Computed values

When KMnBiCl6 (P312) (spin-polarized, FM) is calculated with LAK (remark: doubtful: it includes the strain energy of another functional's geometry), the E_form is -1.67 eV atom⁻¹.
When TaMoN2 (Pmm2) (Pmm2 order with 17% unlike pairs) is calculated with r2SCAN, the E_form is -0.86 eV atom⁻¹.
We ran HSE06 on CaNb2S6 (C2/m) and found that its lattice parameter a is 11.93 Å, its b lattice parameter is 4.610 Å, its c-axis length is 8.830 Å, its ρ is 3.171 g/cc, its average distance from each atom to its closest neighbor is 2.356 Å and its cell angle beta (conventional cell) is 115.5 degrees.
When Cd3MgS2Se2 (Cmmm) (under uniaxial strain of -0.5% in the [010] direction) is calculated with LDA, the elastic strain energy is 0.242 meV/atom and the uniaxial stress (tension positive) is -0.636 GPa.
We ran PET-OMat-S (machine-learned potential) on MgLa2Cu3Al4 (P-4m2) and found that its atomic volume is 20.0 Å³/atom.
When orthorhombic lead zirconium oxide (under biaxial strain of +3% in the (001) plane) is calculated with optPBE-vdW, the directionally averaged hole effective mass (harmonic mean) is 0.734 m_0.
When La2YO2 (I4/mmm) (+3.6% axial strain along [100] at fixed cross-section) is calculated with r2SCAN, the electronic DOS in a window of about ±0.2 eV centered on the Fermi energy is 1.039 states/eV per atom, the elastic strain energy is 9.868 meV/atom and the uniaxial stress (tension positive) is 2.934 GPa.
We ran PET-MAD-S 1.6 (machine-learned potential) on Pb2Sn2SeS3 (I4/mmm) and found that its E_form is -0.55 eV atom⁻¹.
When ScNiLiAl (F-43m) is calculated with HSE06, the atomic volume is 14.6 Å³/atom.
We ran MS2 on Sr3WO6 (tristrontium tungstate) (C2/m) and found that its CBM effective mass is 0.95 m_0.
When ordered Mg0.25Zn0.75Pt (I4/mmm) is calculated with r2SCAN, the power reflection coefficient at 589 nm is 56.89 %, the refractive index at a wavelength of 589 nm is 2.281, the imaginary part of the refractive index at 589 nm is 3.225, the refractive index at a wavelength of 193 nm is 1.609 and the imaginary part of the refractive index at 193 nm is 1.869.
We ran PBEsol on InGa5AsSb5 (P3m1) and found that its E_form is -0.14 eV atom⁻¹.
We ran HSE06 on ordered Ta1.5Nb0.5O5 (P1) (under uniaxial strain of +3% in the [100] direction) and found that its calculated energy gap is 4.49 eV.
When Al4Ti3C6 (R-3m) (cell parameters taken from Al4Zr3C6) is calculated with OFR2, the electronic DOS in a window of about ±0.4 eV centered on the Fermi energy is 0.185 states/eV per atom.
We ran PBEsol on Gd3RuO7 (Cmcm) and found that its atomic volume is 12.8 Å³/atom. In experiments on Gd3RuO7 (Cmcm), the volume is 13.11 Å³/atom (diffraction).
When C5H5NTe3 (P-1) is calculated with PET-OMat-S+D3(BJ) (machine-learned potential), the atomic volume is 13.8 Å³/atom.